First-principles data

HSE06 hybrid DFT gives trigonal FeMnCo2Pt8 (space group #162) a magnetic moment of 1.22 μB per atom.

DFT-LDA gives shandite-type Co3Sn2S2 a magnetic moment of 0.13 μB per atom. Measurements on Co3Sn2S2 (R-3m) find a saturation moment per atom of 0.1243 μB (powder, magnetisation).

LAK predicts that Ni2In-type MnFeGe (+3% strain applied along the [1-100] axis) has a magnetic moment of 1.82 μB per atom.

LDA+U predicts that triclinic C14H12CoN2O10 (space group #2) (at 8 GPa) has a magnetic moment of 0.00 μB per atom.

rMS-RPBEl predicts that orthorhombic FeTe5 (space group #65) has a magnetic moment of 0.27 μB per atom.

GGA-PBEsol gives tetragonal PtCoCu6 (space group #123) ((001) plane strained biaxially by +2.4%, remaining dimensions unchanged) a magnetic moment of 0.18 μB per atom.

r2SCAN meta-GGA gives orthorhombic Zr3Co3Zn2Hg (space group #38) (Amm2-type order, 50% pairs of dissimilar atoms) a magnetic moment of 0.23 μB per atom.

r2SCAN meta-GGA predicts that Sc2Fe2Ge3 (space group Cmcm) has a magnetic moment of 0.71 μB per atom.

optPBE-vdW gives trigonal MoRuIrO6 (space group #164) (P-3m1-type order, 33% pairs of dissimilar atoms) (remark: not the ground state) a magnetic moment of 0.21 μB per atom.

DFT-LDA gives trigonal rhenium hexachloride (space group #162) (remark: doubtful: the smearing may have much effect on the result) a magnetic moment of 0.00 μB per atom.

GGA-PBEsol gives tetragonal Ta2MnPd9 (space group #139) (+2.4% strain applied along the [100] axis) (remark: not the ground state) a magnetic moment of 0.41 μB per atom.

r2SCAN meta-GGA gives BaMn2Ge2 (space group I4/mmm) (-1% biaxial strain in the (001) plane) a magnetic moment of 1.08 μB per atom.

DFT-LDA predicts that orthorhombic Sr3NiN3 (space group #63) has a magnetic moment of 0.00 μB per atom.

r2SCAN meta-GGA predicts that Fe2Pt5Zn (space group I4/mmm) (on the lattice of Fe2Ni5Zn) has a magnetic moment of 0.74 μB per atom.

PBEsol+U predicts that wolframite-type manganese molybdate has a magnetic moment of 0.83 μB per atom.

GGA-PBEsol gives Sr2FeMoO6 (space group P4/mmm) (P4/mmm order with 33% unlike pairs) a magnetic moment of 0.31 μB per atom. In the lab, Sr2FeMoO6 (perovskite, Fe/Mo ordered) shows a saturation moment per atom of 0.4 μB (approximate, low temperature, extrapolated to full Fe/Mo order, neutron powder diffraction).

r2SCAN meta-GGA gives triclinic Fe3As2O8 (space group #2) (-2% (001) biaxial strain) a magnetic moment of 0.92 μB per atom.

AM05 gives orthorhombic Ni3Fe (space group #59) a magnetic moment of 1.12 μB per atom. In experiments on Ni3Fe (Cu3Au type, Pm-3m), the saturation moment per atom is 1.2 μB (0 K, ordered state).

DFT-LDA gives YCrFeCoC (space group Pmmm) a magnetic moment of 0.30 μB per atom.

BEEF-vdW predicts that tetragonal RuTiTaO6 (space group #102) ((001) plane strained biaxially by -1.5%, remaining dimensions unchanged) has a magnetic moment of 0.11 μB per atom.

TM predicts that Pt2PdFe9 (space group P4/mmm) (-1.5% uniaxial strain along [001], other dimensions held) has a magnetic moment of 2.10 μB per atom.

AM05 gives Li2MnSiSe4 (space group I-42m) (+2.25% biaxial strain in the (001) plane) a magnetic moment of 0.62 μB per atom.

optPBE-vdW gives rhombohedral Zn2SbNi3O8 (space group #166) (remark: not the ground state) a magnetic moment of 0.36 μB per atom.

r2SCAN meta-GGA gives monoclinic MnCoLiAu6 (space group #8) a magnetic moment of 0.73 μB per atom.